Task: estimate the DD-r²SCANH result for AlHfTaO6 in P42nm.
Answer: calculated band-gap energy 5.15 eV

Q: What does rev-vdW-DF2 give for Fe₂ClI₅ in Amm2?
A: The density of states within about 0.2 eV of the Fermi energy is 0.978 states/eV per atom, the spin polarization ratio near the Fermi energy is 19.03 % and the maximum atom-resolved spin moment is 3.260 μB.

Task: estimate the HSE06 result for MgHf₂O₅ in Cmcm.
Answer: calculated band-gap energy 6.56 eV

Q: What does HISS give for Co₅Al in P4/mmm?
A: The calculated band-gap energy is 0.00 eV.

Task: estimate the LAK result for Sr3Ag2Zn2P4 in P-3m1 (+2.4% biaxial strain in the (10-10) plane).
Answer: density of states within about 0.4 eV of the Fermi energy 0.047 states/eV per atom

Task: estimate the r²SCAN result for Na₅CuAs₂ in R-3m.
Answer: formation energy per atom -0.49 eV atom⁻¹

Task: estimate the rVV10 result for C₆H₁₈Cr₂N₁₂ in R-3 (+0.8% uniaxial strain along [1-100]) (remark: doubtful).
Answer: electron effective mass 4.91 m_e

Q: What does SevenNet-0 (machine-learned potential) give for BaLuO₆I in P312 (remark: without LO-TO splitting)?
A: The highest phonon wavenumber at q = 0 (without LO–TO splitting) is 627 1/cm.

Task: estimate the PBEsol result for YRu2NiGa4 in R-3m.
Answer: atomic volume 15.5 Å³/atom

Q: What does PBEsol give for In2Al5P5Sb2 in R3m (+1.5% uniaxial strain along [11-20])?
A: The atomic volume is 24.4 Å³/atom.

Task: estimate the HSE06 result for Ge2N2O in Cmc21 (+2.25% shear strain between [100] and [010]).
Answer: calculated lowest direct band-gap energy E_dir 4.599 eV, strain energy per atom 1.116 meV per atom and tangential stress 1.138 GPa

Task: estimate the rVV10 result for C₂₀H₂₀AsF₆O₄S₁₂ in P-1 (at 3 GPa).
Answer: cell parameter a 5.229 Å, lattice parameter b 8.993 Å, unit cell dimension c 15.55 Å, mass density 2.266 g/cc, nearest-neighbor distance averaged over all atoms 1.350 Å and minimum first-shell coordination distance d_min of H 1.089 Å
When C20H20AsF6O4S12 (P-1) is measured, a = 5.752, b = 9.428, c = 15.874 Å (single crystal, 293 K, single-crystal X-ray diffraction, on the paper's own axes).